Crystal	Space group	Theory	Remark	Volume [Å3/atom]	measured
tetragonal SnO₂	I4/m	rigid-ion Morse (force field)	-	15	SnO2 (P42/mnm): volume 11.92 Å³/atom (diffraction)
WTa2	Fmmm	EAM (force field)	-	17	-
rhombohedral BaCaF₄	R3̄m	revPBE	-	18	-
monoclinic ScAl₃N₄	Cm	DFT-PBE	-	12	-
tetragonal Pb₂SeTe	P4mm	PET-MAD-S 1.6 (machine-learned potential)	-	33	-
Te2GeO6	P21/c	SevenNet-l3i5 (machine-learned potential)	-	16	volume 14.81 Å³/atom (293 K, diffraction)
MnFeNi	Pmmm	DFT-PBEsol	doubtful	10	-
Pd	-	DFT-PBE	-	15	volume 14.75 Å³/atom (diffraction)
YScTa2O8	P1	DFT-PBEsol	-	11	-
FeCoP	Pnma	DFT-PBEsol	-	10	-
triclinic Zn₄SnGeSi₂N₈	P1	DFT-PBE	-	12	-
monoclinic Mg₄Cd₃O₇	C2/m	r²SCAN+rVV10	-	11	-
half-Heusler TiCoSb	F-43m	DFT-r2SCAN	-	17	-
rhombohedral AgCrS₂	R3m	SevenNet-l3i5 (machine-learned potential)	-	18	volume 18.11 Å³/atom (diffraction)
zinc blende SnGe	-	DFT-PBEsol	-	29	-
monoclinic NbAs₂	C2/m	DFT-PBEsol	-	18	volume 18.01 Å³/atom (295 K, diffraction)
monoclinic MgZn₂O₃	Cm	SevenNet-l3i5 (machine-learned potential)	-	12	-
Zr2AlRu3	P-3m1	DFT-PBE	-	16	-
SnSi4C3Ge2	R3m	SevenNet-0 (machine-learned potential)	-	15	-
tetragonal HfSiO₄	P4̄2₁m	DFT-PBEsol	-	10	HfSiO4 (I41/amd): volume 10.73 Å³/atom (diffraction)
tetragonal Ta₄N₄Se₃S	I4mm	DFT-PBEsol	-	13	-
orthorhombic W₂MoSi₆	C222	PW91	-	14	-
wurtzite InP	P6₃mc	DFT-PBE	-	26	InP (F-43m): volume 25.41 Å³/atom (diffraction)
rhombohedral LuGaO₃	R3c	DFT-PBE	-	12	-
monoclinic Cd₂SeS	Cm	PET-OMAD-S (machine-learned potential)	-	26	-
rhombohedral MgZnSn₂O₆	R3	DFT-PBEsol	-	12	-
hexagonal HfMoN₂	P6̄m2	DFT-PBE	-	11	-
rhombohedral GeSe	R3m	DFT (LDA)	-	21	GeSe (Pnma): volume 22.57 Å³/atom (diffraction)
α-CsCl	Pm-3m	DFT-r2SCAN	-	35	volume 35.04 Å³/atom (diffraction)
monoclinic RuCo₂	C2/m	DFT-PBEsol	-	11	-
tetragonal SnO	-	PBE+D3(BJ)	-	18	volume 17.46 Å³/atom (diffraction)
rhombohedral Ag₂TiWO₆	R3	MS2	-	12	-